How well do first-principles methods describe C9H7CrO3 (P-1)?

Volume. Calculations give 10.27 Å³/atom with r2SCAN+rVV10. In the lab it is 11.06 Å³/atom (300 K, diffraction).